Computed values

Q: What does evGW0 from r2SCAN give for rhombohedral CaIn2Se4 in R-3m?
A: The minimum vertical QP gap in eigenvalue-only self-consistent GW with fixed W (evGW0) is 1.47 eV.

Q: What does evGW0 from r2SCAN give for monoclinic ZrSnO4 in P2/c?
A: The minimum vertical QP gap in eigenvalue-only self-consistent GW with fixed W (evGW0) is 6.01 eV.

Task: estimate the evGW0 from r2SCAN result for cubic NaYOsH6 in F-43m.
Answer: minimum vertical QP gap in eigenvalue-only self-consistent GW with fixed W (evGW0) 4.57 eV

Q: What does evGW0 from r2SCAN give for Cd2Zn2Te3Se in C2?
A: The minimum vertical QP gap in eigenvalue-only self-consistent GW with fixed W (evGW0) is 2.10 eV.

Q: What does evGW0 from r2SCAN give for monoclinic CdC4N2H4Cl2 in C2/m?
A: The minimum vertical QP gap in eigenvalue-only self-consistent GW with fixed W (evGW0) is 5.92 eV.

Q: What does evGW0 from r2SCAN give for trigonal CsGeIO6 in P312?
A: The minimum vertical QP gap in eigenvalue-only self-consistent GW with fixed W (evGW0) is 6.29 eV.

Q: What does evGW0 from r2SCAN give for MgP4 in P21/c?
A: The minimum vertical QP gap in eigenvalue-only self-consistent GW with fixed W (evGW0) is 1.54 eV.

When CdSiAs2 (I-42d) is measured, the band gap is 1.6 eV.
Task: estimate the evGW0 from r2SCAN result for chalcopyrite CdSiAs2.
Answer: minimum vertical QP gap in eigenvalue-only self-consistent GW with fixed W (evGW0) 1.61 eV

Q: What does evGW0 from r2SCAN give for monoclinic ZnWO4?
A: The minimum vertical QP gap in eigenvalue-only self-consistent GW with fixed W (evGW0) is 4.90 eV.

Experiment gives GaSe (R3m) a band gap of 2.0 eV.
Q: What does evGW0 from r2SCAN give for γ-GaSe in R3m?
A: The minimum vertical QP gap in eigenvalue-only self-consistent GW with fixed W (evGW0) is 2.33 eV.

Task: estimate the evGW0 from r2SCAN result for monoclinic LiBeN in P21/c.
Answer: minimum vertical QP gap in eigenvalue-only self-consistent GW with fixed W (evGW0) 5.18 eV

Task: estimate the evGW0 from r2SCAN result for monoclinic Ca2BiScO6 in P21/c.
Answer: minimum vertical QP gap in eigenvalue-only self-consistent GW with fixed W (evGW0) 4.69 eV

Q: What does evGW0 from r2SCAN give for orthorhombic Au2SnO3 in P212121?
A: The minimum vertical QP gap in eigenvalue-only self-consistent GW with fixed W (evGW0) is 0.97 eV.

Task: estimate the evGW0 from r2SCAN result for orthorhombic SrZrO3 in Pnma.
Answer: minimum vertical QP gap in eigenvalue-only self-consistent GW with fixed W (evGW0) 6.21 eV

Task: estimate the evGW0 from r2SCAN result for monoclinic LaC2IO6 in C2/c.
Answer: minimum vertical QP gap in eigenvalue-only self-consistent GW with fixed W (evGW0) 5.98 eV

Q: What does evGW0 from r2SCAN give for tetragonal Li2PbGeS4 in I-42m?
A: The minimum vertical QP gap in eigenvalue-only self-consistent GW with fixed W (evGW0) is 3.70 eV.